Pt2SiSn (Fdd2), on the lattice of Pt2GeSn | MACE-MPA-0 (machine-learned potential) | bulk modulus B0: 96 GPa
SbSe2 (C2/m), initially C2/m | HSE06+D3(BJ) | calculated band gap: 1.21 eV
CrBiO3 (Pm-3m) | DFT (r2SCAN) (remark: not the ground state) | ΔEf: -1.68 eV/atom
Al2Mo3 (P4/mbm) | DFT (r2SCAN) | optical reflectance for 589 nm light: 45.15 % | index of refraction n for 589 nm light: 3.633 | index of refraction n for 193 nm light: 1.481
MoNbRu3V (P4mm) | MACE-MPA-0 (machine-learned potential) | bulk modulus B0: 223 GPa
TaWTi3C5 (R3m) | mBEEF (remark: doubtful: it includes the strain energy of another functional's geometry) | ΔEf: -0.69 eV/atom
Ti6CoAg (I4/mmm) | DFT (r2SCAN) | volume per atom: 16.0 Å³ per atom
SrCaPtCuAl4 (P1) | DFT (PBEsol) | volume per atom: 20.2 Å³ per atom
C7H5Br2NO2 (P-1), uniaxial ε_[001] = -3%, ε⊥ = 0 | HSE06+D3(BJ) | calculated min. direct gap: 3.734 eV | orientationally averaged effective hole mass (harmonic average): 2.387 m₀
As2Ga5P2Sb (C2) | PBEsol+D3(BJ) | ΔEf: -0.24 eV/atom
C6H10Se6 (C2), at 6 gigapascals | rVV10 | volume per atom: 11.6 Å³ per atom
wolframite-type O4ScTa, uniaxial strain ε = -2.4% along [010] | evGW0@r2SCAN | calculated min. direct gap: 6.396 eV
BeHg3S4 (P-43m) | MACE-MPA-0 (machine-learned potential) | ΔEf: -0.32 eV/atom
BiCaPSr2 (P4/mmm), at 3 gigapascals | hybrid DFT (HSE06) | calculated min. direct gap: 0.454 eV
AgCu7 (Fm-3m), with the lattice vectors of Pd7Ag | DFT-LDA (remark: doubtful) | GH: 27.83 GPa | E_Hill: 69.91 GPa | C44: 43.29 GPa | Voigt-Reuss-Hill Poisson ratio ν_VRH: 0.256 | longitudinal wave speed cL in a polycrystal: 3.253 km s⁻¹ | S-wave velocity of the polycrystalline material: 1.862 km s⁻¹
Al2MgO6Sn (P-3m1) | r2SCANh | absorption edge at α = 10 μm⁻¹: 6.255 eV | optical reflectance for 589 nm light: 7.549 % | index of refraction n for 589 nm light: 1.757 | Im(ñ) at 589 nm: 0.037 | index of refraction n for 193 nm light: 1.979 | Im(ñ) at 193 nm: 0.191
B4Cr2Mn (Immm) | DFT (r2SCAN) | ΔEf: -0.31 eV/atom
Na2CdBr4 (Cmmm), -0.75% uniaxial strain along [001] | hybrid DFT (HSE06) | longest Cd bond length in the first coordination shell: 2.812 Å | average strain perpendicular to the loading direction: 0.230 %
Fe3PtZr8 (C222), shear strain of +2.4% between the [001] and [010] directions | DFT (PBEsol) | calculated band gap: 0.00 eV
AlPt2Y (P6_3/mmc) | BLYP | density of states within about 0.2 eV of the Fermi energy: 0.525 states/eV per atom
Ca2F2Te (P-3m1) | DSH | calculated band gap: 3.29 eV
D019 Fe3Sn (P6_3/mmc) | DFT (r2SCAN) | net magnetization: 1.99 Bohr magnetons per atom [measured: saturation moment per atom = 1.7 μB (single crystal, 2 K, SQUID magnetometry)]
Fe3Co5Pd2 (P3m1) | DFT (PBEsol) | volume per atom: 11.7 Å³ per atom
AlCaCu2 (P6_3/mmc) | DFT-LDA | density of states within about 0.2 eV of the Fermi energy: 0.451 states/eV per atom